Computed values

According to DFT-HSE06, KYTi₂O₆ in Amm2 has a calculated direct gap Eg,dir of 4.284 eV. At the GW (G0W0 from PBE) level, Sc₃AlN₄ in C2/m (-2.4% equibiaxial strain in (001)) shows a calculated direct gap Eg,dir of 2.507 eV. According to GLLB-SC, Ba₂CaAs₂ in Cmc2₁ has a calculated direct gap Eg,dir of 2.148 eV. According to DFT-PBE, CuBiS₂ in Pnma has a calculated direct gap Eg,dir of 0.687 eV. Experiment gives CuBiS2 (Pnma) a band gap of 1.65 eV (approximate value). At the DFT (LDA) level, ScZnInO4 in R3m (+4.5% shear strain between [0001] and [11-20]) shows a calculated direct gap Eg,dir of 1.804 eV. At the GW (G0W0 from PBE) level, WSSe in P3̄m1 (shear strain of +4.5% between the [11̄00] and [112̄0] directions) shows a calculated direct gap Eg,dir of 2.161 eV. In the lab, WSSe (alloy, P63/mmc) shows an optical gap of 1.77 eV (1 layer, micro-photoluminescence peak). At the GW (G0W0 from PBEsol) level, rock-salt lead(II) sulfide (under uniaxial strain of +1.6% in the [001] direction) shows a calculated direct gap Eg,dir of 0.790 eV. As measured, unstrained PbS (rocksalt, Fm-3m) has a smallest direct gap of 0.41 eV (300 K). According to TPSS, CdZn₃S₄ in P3m1 (+2% equibiaxial strain in (0001), other strain components zero) has a calculated direct gap Eg,dir of 1.782 eV. Experimentally, Cd0.25Zn0.75S (alloy, P63mc) has a band gap of 3.2 eV (film, optical absorption). According to B3LYP, ScAlN2 in P4/mmm (+2% uniaxial strain along [100], other dimensions held) has a calculated direct gap Eg,dir of 2.251 eV. According to DFT (LDA), Ge₄SSe₂Te in Pm (under uniaxial strain of +3% in the [001] direction) has a calculated direct gap Eg,dir of 0.597 eV. According to DFT-PBE, high tridymite (silica) (shear strain of +0.75% between the [0001] and [11̄00] directions) has a calculated direct gap Eg,dir of 5.371 eV. As measured, unstrained SiO2 (P42/mnm) has an optical gap of 8.75 eV (single crystal, 290 K, optical absorption threshold). At the DFT-PBE level, Li7AgO4 in P-43m (on the lattice of NaLi7O4) shows a calculated direct gap Eg,dir of 2.725 eV. According to DFT-HSE06, Sc₂AlN₃ in P3̄m1 (ε = +2% along [112̄0], all other strain components zero) has a calculated direct gap Eg,dir of 2.486 eV. According to GFN1-xTB (tight binding), beta-silicon nitride in P6₃/m (initial structure: P63/m) has a calculated direct gap Eg,dir of 5.208 eV. In experiments on Si3N4 (c (cubic), Fd-3m), the band gap is 4.8 eV. According to DFT-PBE, Mg₃ZnO₄ in Pm3̄m (-1.6% equibiaxial strain in (001)) has a calculated direct gap Eg,dir of 3.295 eV. According to DFT-PBEsol, a sheet of GeAsSe has a calculated direct gap Eg,dir of 1.936 eV. At the DFT-r2SCAN level, Na2ZrWCl6 in P-3m1 shows a calculated direct gap Eg,dir of 0.523 eV. According to DFT (LDA), InGaN₂ in P3m1 (under uniaxial strain of -4.5% in the [11̄00] direction) has a calculated direct gap Eg,dir of 0.336 eV. In experiments on In0.5Ga0.5N (alloy, wurtzite, P63mc), the band gap is 1.75 eV (film, 295 K, optical absorption). According to HSE06@PBE, spinel cadmium indate in Fd3̄m has a calculated direct gap Eg,dir of 2.360 eV. According to DFT-PBE, TiGe₂O₆ in C222 (2.5 GPa) has a calculated direct gap Eg,dir of 4.231 eV. At the DFT-PBE level, GaAl5As6 in Pmm2 (-3% biaxial strain in the (001) plane) shows a calculated direct gap Eg,dir of 1.497 eV. According to HSE06@PBE, BAl₅N₅P in P3m1 (under uniaxial strain of +2.4% in the [0001] direction) has a calculated direct gap Eg,dir of 2.135 eV. According to HSE06@PBE, In₄Se₃S in P3m1 has a calculated direct gap Eg,dir of 1.074 eV. At the DFT-PBEsol level, Ge₅Si in Imm2 shows a calculated direct gap Eg,dir of 0.466 eV.